DFT results

[HSE06+D3(BJ)] OsHBr₆ in C2/m, #12, external pressure of 8 GPa: magnetic moment = 0.0 μB/atom
[PBEsol] Ni2CuAl4 in I4/mmm, on the lattice of Ni2CuZn4: magnetic moment = 0.0 μB/atom
[HISS] quaternary Heusler MnCoNiSn in F-43m, #216, (001) in-plane biaxial strain of +1%, no out-of-plane cell relaxation: magnetic moment = 1.5 μB/atom; vs expt.: unstrained MnCoNiSn (F-43m): saturation moment per atom = 1.2 μB (5 K, magnetisation isotherm to 50 kOe)
[HSE06] NiZrF₆ in Fm-3m, #225, (001)-plane biaxial strain: +0.75%: magnetic moment = 0.2 μB/atom
[HSE06+D3(BJ)] VSCl in C2/m, #12 (remark: doubtful: the run may have ended in a false, metastable or unconverged electronic or spin state): magnetic moment = 0.2 μB/atom
[r2SCAN] EuMnSbF in Pmmn, #59: magnetic moment = 0.0 μB/atom
[OFR2] HfFe₅ in F-43m, #216, external pressure of 5 GPa: magnetic moment = 1.8 μB/atom
[rVV10] Hf2TaMoS4Se4 in C2/m (remark: not the ground state): magnetic moment = 0.2 μB/atom
[PBEsol] Zr₂CrMn₂Fe in C2/m, #12 (remark: doubtful): magnetic moment = 0.4 μB/atom
[r2SCAN+rVV10] NiCo in Pm-3m, #221: magnetic moment = 1.3 μB/atom; vs expt.: Co0.5Ni0.5 (alloy, Fm-3m): saturation moment per atom = 1.14 μB
[optB88-vdW] K₂VBr₃F in Immm, #71, in the K₂VCl₃F lattice: magnetic moment = 0.4 μB/atom
[r2SCAN+rVV10] Co₃PtMn₄ in Im-3m, #229: magnetic moment = 2.1 μB/atom